Calculated properties

AcAsOZn [#129] (temperature: 300) was studied in Boltzmann equation in PET-OMat (on a structure that the potential relaxed and DFT didn't), where its average κ_L at room temperature (MLIP, BTE) equals 4.70 W m-1 K-1, its κ_L along the highest-κ_L direction (BTE, MLIP, 300 K) equals 6.30 W m-1 K-1, its min. principal κ_L (300 K, BTE, MLIP) equals 1.50 W m-1 K-1, its κ_L anisotropy (max/min) at room temperature from the phonon BTE with an ML potential equals 4.07, its average lattice thermal conductivity without isotope scattering at room temperature from the Boltzmann transport equation with a machine-learned interatomic potential equals 4.70 W m-1 K-1 and its average phonon linewidth-to-frequency ratio at room temperature from the Boltzmann transport equation with a machine-learned interatomic potential equals 2.1 %.
Within HSE06, Ba2ClKSe2 [#156] is found to have a calculated electronic band gap of 3.09 eV.
Ag3I2InSe2 [#115] was studied in r2SCAN+rVV10, averaged at 300 K, where its mean hole effective mass m_h* equals 0.79 m_e.
CuZn2InSe4 [I-4] was studied in r²SCAN, where its electron effective mass for density of states calculations equals 0.09 m_e, its m*_e along the lightest axis equals 0.10 m_e, its m*_e along the heaviest axis equals 0.10 m_e, its CB to CB+1 separation ΔE at the CBM k-point equals 1.86 eV, its hole DOS mass equals 1.85 m_e and its hole effective mass in the lightest direction equals 0.88 m_e.
Within GGA-PBEsol, Cl3Y3Zn [#221] is found to have a lowest principal resistivity ρ_min at room temperature (phonon scattering only) of 34.00 μΩ cm, an electrical resistivity anisotropy ratio (max/min) of 1.00, a phonon contribution to the electrical resistivity at 77 K (Ziman formula) of 5.33 μΩ cm, a temperature coefficient of the phonon-limited resistivity at room temperature of 0.36 % per K, a Drude scattering time τ at room temperature of 50.9 fs and a plasma frequency (PBEsol) of 1.68 eV.
Au2Ga3Li3 [#115] was studied in GGA-PBEsol, where its net magnetic moment μ equals 0.00 Bohr magnetons per atom.
Br5InSn2 [#14] was studied in r2SCAN+rVV10, where its net magnetic moment μ equals 0.00 Bohr magnetons per atom.
CrB-type CaSi [Cmcm] was studied in GGA-PBEsol, where its resistivity ρ at 300 K equals 32.1 μΩ cm. In experiments on CaSi (Cmcm), the resistivity is 61.8 μΩ cm (CrB type, 300 K, four-point van der Pauw).
Within an optimally tuned hybrid (PBE-based, with a spin-orbit correction), BrF2SnTl [#46] is found to have an excess of the minimum direct energy gap over E_g as predicted by the optimally tuned hybrid of 0.24 eV.
Within optB86b-vdW, Br2OW [#12] is found to have a volumetric mass density of 6.90 g/cm^3, a signed distance to the hull of all other phases (positive above) of -4 meV per atom and a DOS(E_F) of 0.31 per eV per atom. In the lab, Br2OW (phase not stated) shows a density of 6.13 g/cm³.
NaPZn [#194] was studied in LAK, where its volumetric mass density equals 3.25 g/cm^3.
Within r2SCAN, averaged at 300 K, tetragonal CsAuI3 [I4/mmm] is found to have a mean hole effective mass m_h* of 0.284 m_e.
Within r2SCAN+rVV10, PbBrCl3 [P21/m] is found to have a min. optical phonon freq. (Γ point) of 32 cm-1 and a highest zone-centre phonon wavenumber with the longitudinal-optical (LO) correction of 329 cm-1.
Cs2F6GaNa [#225] was studied in HSE06, where its calculated smallest valence-to-conduction band separation at the same k-point equals 8.56 eV.
Within r2SCAN+rVV10, Cl2HgLi2O [#36] is found to have a maximum electromechanical coupling coefficient k_t² of 19.7 %, a largest d_33 over all crystal orientations of 23.0 pC/N, a highest longitudinal piezoelectric stress constant of 0.95 C/m2, a maximum effective transverse piezoelectric coefficient e31,f of 0.46 C/m2, a maximum piezoelectric voltage constant g_33 of 235.5 mV m/N and a max. harvester FoM e31,f²/ε of 2.4 GPa.
Within HSE06, CrSeBr [P42/mmc] is found to have a calculated smallest valence-to-conduction band separation at the same k-point of 0.98 eV.